Computed values

(100) BaIr<sub>4</sub>In<sub>6</sub> surface (space group I-42m, #121), 10.5 Å film by r2SCAN+SOC => workfunction 4.08 eV
NbCo (space group P63/mmc), neutral Nb vacancy (6-fold site), 36-atom cell by PBEsol => N(E) within ~0.4 eV of E<sub>F</sub> 1.200 states/eV per atom
La<sub>6</sub>P<sub>3</sub>As<sub>2</sub>Bi (space group P-1, #2), neutral vacant As site, 36-atom cell, from the pure elements by SevenNet-l3i5+D3(BJ) (machine-learned potential) => formation energy 3.01 eV
(100) TlFeS<sub>2</sub> surface (space group C2/m, #12), 15.1 Å film by PBEsol (remark: not the ground state; doubtful) => E<sub>surf</sub> 0.24 J m-2
(110) cadmium difluoride surface (space group P4<sub>2</sub>/mnm, #136), 7.2 Å film by HSE06 => calculated lowest direct bandgap 4.750 eV; vs experimental value: bulk CdF2 (Fm-3m): smallest direct gap 8.7 eV
Lu6PS4 (space group Cmcm) by HISS => N(E) within ~0.4 eV of E<sub>F</sub> 0.386 states/eV per atom
Hf<sub>3</sub>S<sub>4</sub>Te<sub>2</sub> (space group P3m1, #156), neutral vacant Hf site (site 3 of 3), 36-atom cell by r2SCAN+D3(BJ) (remark: doubtful: the cell, or its vacuum, may be too small for this result) => N(E) within ~0.4 eV of E<sub>F</sub> 0.182 states/eV per atom
(010) Mo<sub>6</sub>Ag surface (space group Fmmm, #69), 4.4 Å film by BEEF-vdW (remark: doubtful: it includes the strain energy of another functional's geometry) => E<sub>surf</sub> 2.30 J m-2